Simulation summary

SrMg2Sb2 (I4/mmm) by HSE -> calculated band gap 0.71 eV
monoclinic ReSSe (C2/m, No. 12) by optPBE-vdW -> volume 19.4 Å³ per atom
tetragonal zircon BiVO4, -0.8% (001) biaxial strain by revTPSS -> calculated smallest direct gap 2.452 eV
orthorhombic CoB (Cmcm, No. 63) by r²SCAN-L -> volume 7.7 Å³ per atom [experiment: CoB (Pnma): volume 7.86 Å³/atom (diffraction)]
orthorhombic HfTaW2Si2 (Fmm2, No. 42) by MACE-MPA-0 (machine-learned potential) -> shear modulus (Hill average) 107.3 GPa, Young's modulus (Hill average) 280.8 GPa, Poisson's ratio (Hill average) 0.309, longitudinal speed of sound in a polycrystal 5.281 km/s, transverse speed of sound in a polycrystal 2.776 km/s, elastic Debye temperature 370.1 K
orthorhombic Ca4Cu4As2BiSb (Imm2, No. 44) by SCAN+rVV10 -> calculated band gap 0.00 eV
orthorhombic V9Ti2Re (Cmmm, No. 65), +1% (010) biaxial strain by HSE -> density of states within about 0.4 eV of the Fermi level 1.018 states/eV per atom, energy relative to the unstrained cell 2.238 meV/atom, mean in-plane stress, positive in tension 2.118 GPa
monoclinic YNbO4 (P2/c, No. 13) by CHGNet 0.3.0 (machine-learned potential) (remark: without LO-TO splitting) -> top optical phonon 739 cm⁻¹ [experiment: YNbO4 (M fergusonite (monoclinic), C2/c): highest zone-centre phonon 832 cm⁻¹ (Raman-active modes only, Raman spectroscopy)]
tetragonal HfSiS4 (I41/amd, No. 141) by r²SCAN+D3(BJ) -> volume 20.6 Å³ per atom
tetragonal La3RuZn2 (P4/mmm, No. 123), -1.6% (001) biaxial strain by HSE -> lowest optical phonon at the zone centre (negative if imaginary) 51.89 cm⁻¹
FrNiH (Cmcm), on the lattice of FrPdH by r²SCAN+rVV10 -> density of states within about 0.2 eV of the Fermi level 0.442 states/eV per atom
cubic Ni2As (Fm-3m, No. 225) by HSE -> lowest optical phonon at the zone centre (negative if imaginary) 195.8 cm⁻¹
cubic BaF2 by PET-MAD-S 1.6 (machine-learned potential) -> mean lattice thermal conductivity at 300 K 8.308 W/(m K), mean lattice thermal conductivity at 300 K with a single isotope of each element 8.331 W/(m K) [experiment: thermal conductivity 11.72 W/(m K) (single crystal)]
tetragonal HfSi3C4 (P-4m2, No. 115), cell parameters taken from TiSi3C4 by GGA-PBEsol (remark: doubtful) -> mean electronic relative permittivity 9.753, long-wavelength refractive index (mean over directions) 3.123
monoclinic Zr2Ta2CN (P2/m, No. 10) by r²SCAN+D3(BJ) (remark: without LO-TO splitting) -> top optical phonon 639 cm⁻¹
SrCuSi (P-6m2) by HISS+SOC -> volume 22.8 Å³ per atom
Mn3FeNi2Ge2 (Fmmm) by r²SCAN -> energy of formation -0.18 eV per atom
monoclinic Sr2ZnIn3 (Cm, No. 8), cell parameters taken from Sr2MgIn3 by optB88-vdW -> density of states within about 0.2 eV of the Fermi level 0.387 states/eV per atom
triclinic VZr2Se3S3 (P1, No. 1) by DFT-LDA (remark: doubtful: it includes the strain energy of another functional's geometry) -> energy of mixing from VZr2S6 and VZr2Se6 in the P-31m structure 2.031 meV/atom
tetragonal Hf3Fe2Ni (P4/mmm, No. 123), +3% strain applied along the [100] axis by GGA-PBEsol -> volume 15.2 Å³ per atom
Cd3In3P3Se2S (Cm), at 0.5 GPa by SevenNet-l3i5 (machine-learned potential) -> volume 27.4 Å³ per atom
tetragonal K2ScF5 (P4/mmm, No. 123) by r²SCAN (remark: doubtful) -> hole mass (harmonic mean over directions) 4.301 m_e
zinc-blende SiC, +4.5% (111) biaxial strain by PET-OMat-S (machine-learned potential) -> volume 11.4 Å³ per atom [experiment: unstrained SiC (F-43m): volume 10.35 Å³/atom (diffraction)]
hexagonal Cu3Si (P63/mmc, No. 194) by r²SCAN+SOC -> energy of formation -0.05 eV per atom [experiment: Cu3Si (phase not stated): formation enthalpy -13.6 kJ/mol]